With PET-OMAD-S (machine-learned potential), we obtain for ordered Sr0.25Ca0.75Ge (#8) (+2% axial strain in the [100] direction) (remark: without LO-TO splitting) a top zone-centre optical mode of 210 cm-1.
Calculations on Zn5MgS2Se4 (#8) (-1% axial strain in the [001] direction) with r²SCAN (remark: without LO-TO splitting) yield a top zone-centre optical mode of 352 cm-1.
With PBEsol, we obtain for InZnPS (#160) (remark: without LO-TO splitting) a top zone-centre optical mode of 342 cm-1.
With PET-OMat-S (machine-learned potential), we obtain for Zr4W (I4/m) (remark: without LO-TO splitting) a top zone-centre optical mode of 179 cm-1.
With SevenNet-l3i5 (machine-learned potential), we obtain for AlZr2Y (#123) (remark: without LO-TO splitting) a top zone-centre optical mode of 253 cm-1.
Calculations on MgCN2 (#166) (+2% (11-20) biaxial strain) with r²SCAN (remark: without LO-TO splitting) yield a top zone-centre optical mode of 2145 cm-1.
With r²SCAN, we obtain for AlGaYN3 (#186) (remark: without LO-TO splitting) a top zone-centre optical mode of 777 cm-1.
With PET-OMat-S (machine-learned potential), we obtain for MgHgSn2As4 (I-4) (remark: without LO-TO splitting) a top zone-centre optical mode of 269 cm-1.
Calculations on MgBe2SeS2 (Cc) (+2.4% uniaxial strain along [001], other dimensions held) with HSE06 (remark: without LO-TO splitting) yield a top zone-centre optical mode of 552 cm-1.
Calculations on Sn3O4 (#14) with rVV10 (remark: without LO-TO splitting) yield a top zone-centre optical mode of 654 cm-1. Experimentally, Sn3O4 (monoclinic, P21/c) has a highest zone-centre phonon of 700 cm⁻¹ (film, 295 K, Raman).
Calculations on Be3HgS3Se (#160) with r²SCAN (remark: without LO-TO splitting) yield a top zone-centre optical mode of 646 cm-1.
Calculations on Ag2SiSe3 (#14) (-3.6% axial strain in the [010] direction) with PBEsol (remark: without LO-TO splitting) yield a top zone-centre optical mode of 447 cm-1.
Calculations on ZnSrLiF6 (#149) (+1.5% (0001) biaxial strain) with PBEsol (remark: without LO-TO splitting) yield a top zone-centre optical mode of 447 cm-1.
Calculations on 4H-SnS2 with r2SCAN+D3(BJ) (remark: without LO-TO splitting) yield a top zone-centre optical mode of 364 cm-1. When SnS2 (P-3m1) is measured, the highest zone-centre phonon is 339 cm⁻¹ (single crystal, room-temperature far-infrared reflectivity).
Calculations on Zn3Hg2Pt (#123) with SG4 (remark: without LO-TO splitting) yield a top zone-centre optical mode of 179 cm-1.
With PBEsol, we obtain for CrB-type YGe (-1.2% axial strain in the [100] direction) (remark: without LO-TO splitting) a top zone-centre optical mode of 213 cm-1.
With PBEsol, we obtain for ordered Mg0.4Cd0.6Te (#119) (+0.8% axial strain in the [100] direction) (remark: without LO-TO splitting) a top zone-centre optical mode of 273 cm-1.
With r²SCAN, we obtain for MgCdZn2Te4 (R3m) (remark: without LO-TO splitting) a top zone-centre optical mode of 274 cm-1.
With PBEsol, we obtain for ordered MgS0.2Te0.8 (#160) (remark: without LO-TO splitting) a top zone-centre optical mode of 360 cm-1.
Calculations on SnZrSe4 (#12) (lattice parameters set to ZrTiSe4 values) with rVV10 (remark: without LO-TO splitting) yield a top zone-centre optical mode of 246 cm-1.
With r²SCAN, we obtain for BeZn3Te4 (P-4m2) (-1.2% biaxial strain in the (100) plane) (remark: without LO-TO splitting) a top zone-centre optical mode of 461 cm-1.
Calculations on ordered MoSi0.5Ge0.5 (#38) with PBEsol (remark: without LO-TO splitting) yield a top zone-centre optical mode of 412 cm-1.
With optB88-vdW, we obtain for Ru2Al3 (P-3m1) (remark: without LO-TO splitting) a top zone-centre optical mode of 352 cm-1.
Calculations on Ga3Ag2Ca (#191) with HSE06 (remark: without LO-TO splitting) yield a top zone-centre optical mode of 218 cm-1.